Computed values

Mo2AlC MAX phase (P63/mmc), (10-10) surface by RPBE => adsorption energy of O by RPBE -1.18 eV, adsorption energy of C by RPBE 1.57 eV, adsorption energy of C less that of O by RPBE 2.74 eV
Zr3Cu2Tl2S8 (C2/m), neutral sulfur vacancy (V_S), S-rich regime by r²SCAN => defect formation energy 3.29 eV
Bi2LaLi2Na (P-3m1) by r2SCAN+rVV10 => energy of formation -0.86 eV per atom
GaPd4Si (Pnma), (114) slab by r²SCAN => work function 4.83 eV
GaAuTi6 (Pm-3) by r2SCAN+rVV10 => shear modulus 76 GPa, Young's modulus 193 GPa
V4BC2 (Cmcm) by r²SCAN => net moment 0.00 μB per atom
ScHo3O6 (R-3) by r2SCAN (on a learned potential's structures, which DFT didn't relax again where its forces were small, with any size correction from that potential's own relaxations) => migration barrier for interstitial Cu along the easiest path 1.053 eV
murdochite-type MnNi6O8 by GGA-PBEsol => energy of formation -0.88 eV per atom
Cd2SnGeP4 (I-4), (100) surface by the study of adsorption in HSE06 (starting from r2SCAN+rVV10's structures) => adsorption energy of CO by HSE06 -0.42 eV
CdI2-type PtO2 by HSE => theoretical band gap 2.92 eV [observed: PtO2 (P-3m1): band gap = 1.3 eV (film, optical)]
Ag2Mg7 (P-3m1) by r²SCAN => volume 20.2 Å³ per atom
orthorhombic TiCaO3 by r²SCAN => electronic permittivity by r2SCAN 5.64 [observed: electronic permittivity = 6.3 (perovskite)]
Ba7RhTa16O48 (P-31m) by r2SCANh => volume 15.2 Å³ per atom
TlSc3 (Pm-3m), (111) slab by r²SCAN => surface energy 1.14 J/m²
LaScSe3 (Pnma) by HSE => volume 24.9 Å³ per atom
Ga2BaSiSe6 (P1) by r²SCAN => electronic permittivity by r2SCAN 6.05
La5C2I9 (P-1) by r2SCAN+rVV10 => bulk modulus 22 GPa
Ni12LaB6 (Cmc21) by r²SCAN => density 7.81 g/cm³, energy above competing phases -73 meV/atom, cohesive energy 5.51 eV/atom, states at Fermi level 0.43 per eV per atom
LiSbF4 (P21/c) by r2SCAN+rVV10 => net moment 0.00 μB per atom
RuMgLa2O6 (R-3), interstitial phosphorus (P_i) by r²SCAN (remark: with the framework broken) => binding energy of one added P atom -1.63 eV
Ga2Be3Nb3 (Cmcm), (010) slab by r²SCAN (remark: on (010), nearest to Be) => barrier to splitting adsorbed H2O in r2SCAN 0.08 eV, transition-state energy for splitting H2O in r2SCAN -0.744 eV
Ca7Zr8SnB16O48 (R-3) by PBE0 => volume 11.5 Å³ per atom
1T-ZrTe2 (P-3m1) by r2SCAN+D4 => exfoliation energy 16.05 meV/Å²
BN (Fmm2) by HSE => theoretical least direct gap 5.92 eV [observed: BN (hexagonal (h-BN), P63/mmc): smallest direct gap = 6.45 eV (film, doped, 300 K, photocurrent excitation spectroscopy)]